First-principles data

## orthorhombic SrO2H2 (#62)
r2SCAN results
cell volume per atom: 11.6 Å3/atom

## CsCo2Se2 (I4/mmm)
r2SCAN results
cell volume per atom: 23.4 Å3/atom

## tetragonal Co5Ta3B2 (#127)
r2SCAN results
cell volume per atom: 11.5 Å3/atom

## trigonal FeMgNaAs2 (#156)
r2SCAN results
cell volume per atom: 22.1 Å3/atom

## ZnMn2O4 (I41/amd)
r2SCAN results
cell volume per atom: 10.8 Å3/atom
experiment: volume 10.80 Å³/atom (diffraction)

## T-phase FeBiO3
r²SCAN+U results
cell volume per atom: 13.3 Å3/atom
experiment: FeBiO3 (R3c): volume 12.36 Å³/atom (296 K, diffraction)

## tetragonal Ni3Mn2Ge (#129)
r2SCAN results
cell volume per atom: 12.2 Å3/atom

## tetragonal FeMn2NaO4 (#121)
r2SCAN results
cell volume per atom: 12.9 Å3/atom

## B2 RhMn
r2SCAN results
cell volume per atom: 14.0 Å3/atom
experiment: volume 14.10 Å³/atom (diffraction)

## trigonal SnZnNiMn6 (#156)
r2SCAN results
cell volume per atom: 14.8 Å3/atom

## tetragonal MnLiO2 (#141)
r²SCAN+U results
cell volume per atom: 8.9 Å3/atom
experiment: MnLiO2 (Pmmn): volume 9.23 Å³/atom (diffraction)

## monoclinic Fe2SrAs2 (#13)
r2SCAN results
cell volume per atom: 21.1 Å3/atom
experiment: Fe2SrAs2 (I4/mmm): volume 19.04 Å³/atom (diffraction)

## tetragonal Ni2B (#140)
r2SCAN results
cell volume per atom: 8.5 Å3/atom
experiment: volume 8.82 Å³/atom (diffraction)

## rhombohedral Zn2Y4As2O5 (#166)
r2SCAN results
cell volume per atom: 15.7 Å3/atom

## tetragonal Al3Co2Mn5 (#123)
r2SCAN results
cell volume per atom: 12.9 Å3/atom

## tetragonal FeNaO2 (#122)
r²SCAN+U results
cell volume per atom: 13.4 Å3/atom
experiment: FeNaO2 (Pna21): volume 13.60 Å³/atom (diffraction)